AlCu2Ba, (10-10)-oriented slab, about 7 Å thick (on the ordered crystal's own axes), with Ag for the outermost Cu
functional: r2SCAN
calculated bandgap energy: 0.00 eV

tetragonal Zn3LaCa2(110) slab (space group P4/mmm, #123), 10.2 Å film
functional: r2SCAN
calculated bandgap energy: 0.00 eV

CoPtCu4 (space group P-3m1), (10-10) surface, 4.5 Å film
functional: HSE06
calculated bandgap energy: 0.00 eV

rhombohedral bismuth telluride (Bi2Te3) (space group R3m, #160), nanosheet, 1 layer
functional: HISS
calculated bandgap energy: 1.49 eV
observed: Bi2Te3 (R-3m): band gap = 0.1 eV (film, 2 layers, Scanning tunnelling spectroscopy)

orthorhombic Rb2TeSe2 (space group Cmc21, #36)
functional: HSE06
calculated bandgap energy: 1.56 eV

RbInTe (space group P21/m)
functional: HSE06
calculated bandgap energy: 0.20 eV

triclinic Bi3Sb3S4Te5 (space group P1, #1), nanosheet, 2 layers
functional: LDA
calculated bandgap energy: 0.31 eV

orthorhombic WNbC2 (space group Imm2, #44)
functional: PBEsol
calculated bandgap energy: 0.00 eV

tetragonal Cu4Pd5W(110) slab (space group P4/mmm, #123), 3.9 Å film
functional: HSE06
calculated bandgap energy: 0.00 eV

hexagonal MoVN2(11-20) slab (space group P-6m2, #187), 5.6 Å film
functional: HSE06
calculated bandgap energy: 0.00 eV

Ga3ZnY, (100)-oriented slab, about 8 Å thick
functional: LDA
calculated bandgap energy: 0.00 eV

rhombohedral AgPt3Ca4(10-10) slab (space group R-3m, #166), 5.7 Å film
functional: PBEsol
calculated bandgap energy: 0.00 eV

ZrTeHI (space group R3m), sheet, 1 layer
functional: LDA
calculated bandgap energy: 1.54 eV

tetragonal VNbGa4P2O16 (space group I-4, #82)
functional: HSE06
calculated bandgap energy: 5.58 eV

NbIr (space group Pmma), (100) surface, 13.7 Å film
functional: r2SCAN
calculated bandgap energy: 0.00 eV
observed: bulk NbIr (phase not stated): band gap = 0 eV (a metal, no gap)

tetragonal Au2EuGe2 (space group I4/mmm, #139)
functional: HSE06
calculated bandgap energy: 0.00 eV

tetragonal CuPd2(001) slab (space group I4/mmm, #139), 11.0 Å film
functional: r2SCAN
calculated bandgap energy: 0.00 eV

ZrGe2O6, (10-11)-oriented slab, about 12 Å thick (on the ordered crystal's own axes), with Se for the outermost O
functional: HSEsol+SOC
calculated bandgap energy: 3.44 eV

hexagonal MnTaGe (space group P-62m, #189)
functional: HSE12s
calculated bandgap energy: 0.00 eV

rhombohedral ordered Mg0.2Zn0.8S0.8Te0.2(11-20) slab (space group R3m, #160), 7.9 Å film
functional: HSE06
calculated bandgap energy: 2.94 eV

orthorhombic CuLi4NBr2(100) slab (space group Immm, #71), 3.6 Å film
functional: HISS+SOC
calculated bandgap energy: 3.44 eV

orthorhombic ordered W0.5Mo0.5GeSi(010) slab (space group Amm2, #38), 9.2 Å film
functional: r2SCAN+SOC
calculated bandgap energy: 0.00 eV

trigonal KAsSeO6(11-20) slab (space group P312, #149), 4.8 Å film
functional: HSE12s
calculated bandgap energy: 5.16 eV

MgSc7Rh2Ag6 (space group I4mm)
functional: PBEsol
calculated bandgap energy: 0.00 eV